Computed values

When Nb₄CAs₃(202̄3) surface in P6₃/mmc is calculated with DFT (r2SCAN), the surface energy per unit area is 2.16 J m-2.

We ran DFT (r2SCAN) on K₃In₃Si₂₀ in Pm3̄n and found that its E_form is -0.05 eV/atom.

When Pd6ZrO8 in Fm-3m is calculated with hybrid DFT (HSE06), the calculated band gap is 2.77 eV.

We ran DFT (LDA) on Cu6GeAs in Fm-3m and found that its rigidity modulus is 47 GPa and its Young modulus is 128 GPa.

When Sc₃TaN₄ in Pm3̄m is calculated with DFT (r2SCAN), the K_0 is 253 GPa.

We ran Boltzmann equation in r²SCAN on Ru2GeSi in P21 (temperature: 300) and found that its lattice thermal conductivity (κ_xx + κ_yy + κ_zz)/3 at 300 K (r2SCAN, BTE) is 10.90 W/m·K, its worst-direction phonon thermal conductivity k_ph at 300 K (Boltzmann transport, r2SCAN) is 10.47 W/m·K, its ratio of maximum to minimum directional lattice thermal conductivity at 300 K from the Boltzmann transport equation with the r2SCAN functional is 1.07, its r2SCAN BTE mode-averaged phonon linewidth normalized by frequency at 300 K is 0.70 % and its ratio of coherence conductivity κ_c to total lattice thermal conductivity κ_L at 300 K (BTE with the r2SCAN functional) is 1.00 %.

When Ti₃V₂Sn₃(101̄1) surface in P6₃/mcm is calculated with DFT (r2SCAN), the surface energy per unit area is 1.55 J m-2.

We ran r²SCAN+rVV10 on the (10-14) surface of Ga3AsSe3 in R3m and found that its surface energy per unit area is 0.66 J m-2.

When Sc₂AsTe in P6₃/mmc (spin-orbit: if heavy) is calculated with the Boltzmann equation for a metal (on r²SCAN's electron-phonon coupling, with PBEsol's spin-orbit correction), the r2SCAN electron-phonon resistivity at 300 K, SOC-corrected where applicable is 26.21 μΩ·cm, the electron-phonon resistivity at 300 K along the direction of highest conductivity is 18.41 μΩ·cm, the electrical resistivity anisotropy ratio (max/min) is 9.39, the conduction-electron mean free path at 300 K calculated with r2SCAN plus any correction for spin-orbit interaction is 7.6 nm, the electron transport relaxation time τ_tr at 300 K (Drude model, r2SCAN, incl. any SOC correction) is 17.4 fs and the electrical resistivity of a square nanowire 8 nm wide at 300 K (r2SCAN, with any SOC correction) is 29.7 μΩ·cm.

We ran a fit to the RPA's screening (on r²SCAN's bands) on Cs₃SrSiS₄I in P2₁/c and found that its inverse screening length is 1.18 Å⁻¹.

We ran DFT (r2SCAN) on Ag₂BeSiS₄(102) surface in I4̄2m and found that its surface energy per unit area is 0.47 J m-2.

When CdBe₅Se₆ in P2₁ is calculated with hybrid DFT (HSE06), the cell volume per atom is 18.8 Å^3/atom.

When Cs2LiCu5Se6 in P42/nnm is calculated with DFT (r2SCAN), the minimum plasma energy over polarizations is 2.00 eV, the middle principal plasma frequency normalised by the highest is 1, the solar absorptance of a flat surface is 64 %, the visible light transmittance of a film 200 nm thick is 10 %, the negative of the ratio of the real to the imaginary part of the permittivity at 555 nm is 0.00 and the optical reflectivity at a wavelength of 555 nm is 6 %.

We ran Boltzmann transport at a constant relaxation time (r²SCAN's bands fitted to HSE06's, with spin-orbit coupling) on NiHf₂S₄ in Cm and found that its maximum n-type power factor at 300 K (τ = 10 fs) is 16.2 μW/(cm K²), its (S²σ)_max for electron doping along the highest-PF axis (CRTA, τ = 10 fs, T = 300 K) is 22.7 μW/(cm K²), its p-type power factor maximised over carrier concentration at 300 K for a 10 fs scattering time is 5.7 μW/(cm K²), its maximum p-type power factor along the best axis at 300 K (τ = 10 fs) is 7.1 μW/(cm K²), its transport effective mass of electrons for n = 10²⁰ cm⁻³ at 300 K is 0.78 m0 and its Seebeck coefficient at 300 K and an electron concentration of 10²⁰ cm⁻³ in the constant relaxation time approximation is -203 μV/K.

When CuO in P3₂21 is calculated with r²SCAN+U, the mass density is 6.81 g/cm³ and the decomposition energy (negative if stable) is 81 meV/atom. As measured, CuO (tenorite, C2/c) has a density of 6450 kg/m³.

We ran at 0 K, r²SCAN on ScWN₃ in R3c and found that its largest clamped electro-optic coefficient is 14.05 pm/V, its largest clamped electro-optic figure of merit n³r/ε with ε along the field is 16.23 pm/V and its clamped n³r along the optimal direction is 442.2 pm/V.

We ran DFT (r2SCAN) on CaMg₂ in Fd3̄m and found that its electrical resistivity of a square nanowire 8 nm wide at 300 K (r2SCAN) is 27.6 μΩ·cm and its phonon-limited resistivity–density product at 300 K is 16.5 μΩ cm g/cm³.

When Ti₃Ag₇C₂ in P3̄m1 is calculated with DFT (r2SCAN), the resistivity ρ at 300 K is 9.1 μΩ·cm.

When Ba₂SrC₆F₅ in P3m1 is calculated with DFT (r2SCAN), the cell volume per atom is 13.2 Å^3/atom.

When Sc₇TiNb₂N₁₀ in R3̄m is calculated with DFT (r2SCAN), the cell volume per atom is 10.9 Å^3/atom.

We ran DFT (r2SCAN) on Zr₃NbN₄(311̄) surface in C2/m and found that its surface energy per unit area is 1.47 J m-2.

We ran evGW0 from r²SCAN on β-YF₃ and found that its evGW0 direct band gap is 12.79 eV.

When the (100) surface of rock-salt AlP in Fm-3m is calculated with DFT (r2SCAN), the surface energy per unit area is 0.57 J m-2.

We ran DFT (r2SCAN) on CuNbO3 in R3c and found that its cell volume per atom is 11.1 Å^3/atom. In the lab, CuNbO3 (C2/m) shows a volume of 13.54 Å³/atom (diffraction).

When Sr₂SnO₄(001) surface in P4₂/ncm is calculated with DFT (r2SCAN), the surface energy per unit area is 0.84 J m-2.

When ThAsH in P6̄m2 is calculated with DFT (r2SCAN), the net magnetization is 0.00 μ_B/atom.

When GdFeNi₄(001) surface in Cmmm is calculated with DFT (r2SCAN), the surface energy per unit area is 2.19 J m-2.

We ran hybrid DFT (HSE06) on Sb2Se5 in Ama2 and found that its calculated band gap is 1.33 eV.

When BaCu₂O in P4/nmm is calculated with DFT (r2SCAN), the K_0 is 81 GPa.

When MgBe₇O₈ in P3m1 is calculated with DFT (r2SCAN), the E_form is -2.90 eV/atom.

When CTe₂ in Cmce is calculated with HSE06+D3, the highest Γ-point phonon frequency without LO–TO splitting (HSE06) is 1104 cm⁻¹, the HSE06 intensity of the strongest IR band as a share of the total IR intensity is 77 %, the band strength A of the most intense infrared absorption with the HSE06 hybrid functional is 2784 km/mol per formula unit, the volume-normalized sum of all IR mode intensities calculated with HSE06 is 39.87 km/mol per Å³ and the frequency ω of the mode with the highest IR intensity at the HSE06 level is 1059 cm⁻¹.

When CuSi₂BAs₄(213) surface in I4̄ is calculated with DFT (r2SCAN) (remark: may be polar), the surface energy per unit area is 0.91 J m-2.